PBE+D3(BJ) run on PbSiS4 (I-4), on the lattice of GeSiS4 finished: calculated E_gap = 0.6 eV
SCAN run on Hf2CN (C2, #5) finished: density of states within about 0.4 eV of the Fermi energy = 0.217 states/eV per atom
PBEsol run on WMoN2 (Pmm2), -0.75% uniaxial strain along [010] finished: volume = 10 Å³ per atom
LDA run on rubidium telluride (Rb2Te) (P6_3/mmc, #194), under an applied pressure of 3 GPa finished: calculated E_gap = 1.7 eV; vs lab value: Rb2Te (phase not stated) at ambient pressure: band gap = 3.3 eV
PBE run on Sc2AlGaO6 (Cm) (remark: doubtful) finished: hole conductivity effective mass (directional harmonic mean) = 2.171 m₀
r2SCAN run on Co-Al compound CoAl7 (P2/m, #10) finished: density of states within about 0.2 eV of the Fermi energy = 0.434 states/eV per atom
r2SCAN+rVV10 run on PbSiAs2 (R3m) finished: ΔEf = 0.1 eV atom⁻¹
r2SCAN run on A15 Nb3Si (Pm-3n), at 8 GPa finished: volume = 16 Å³ per atom; vs lab value: Nb3Si (Pm-3m) at ambient pressure: volume = 18.79 Å³/atom (diffraction)
MACE-MPA-0 (machine-learned potential) run on SrAg3AuSb2 (R3m) finished: minimum optical phonon frequency ω_min at the Γ point (imaginary modes negative) = 31.54 cm⁻¹
PBE+D3(BJ) run on AlB3N4 (P-6m2, #187), under an applied pressure of 1.5 GPa finished: unit-cell parameter a = 2.705 Å, density = 2.353 g/cm3, average nearest-neighbor distance = 1.562 Å, shortest Al nearest-neighbour distance = 1.562 Å, maximum distance from Al to its first-shell neighbors = 1.562 Å
PBEsol run on ScTeCl, freestanding sheet (remark: doubtful) finished: ionization energy = 4.6 eV
PBE run on zirconium tantalum carbide (Zr5TaC4) (P3m1, #156) finished: volume = 15 Å³ per atom
PBE run on Hf3Si3N8 (R-3m, #166) finished: electron effective mass = 0.50 m₀
PBEsol run on CO2 (I-42d) finished: static dielectric constant = 6; vs lab value: CO2 (Pa-3): static permittivity = 2.12 (polycrystal, 96% dense, time-domain reflectometry)
MACE-MPA-0 (machine-learned potential) run on cubic perovskite TiPbO3, Pm-3m starting model finished: volume = 13 Å³ per atom; vs lab value: TiPbO3 (P4mm): volume = 12.67 Å³/atom (158 K, diffraction)
PBEsol run on vacancy-ordered double perovskite Cs2SnCl6 (Fm-3m) finished: calculated E_gap = 2.6 eV; vs lab value: band gap = 3.9 eV (vacancy-ordered double perovskite)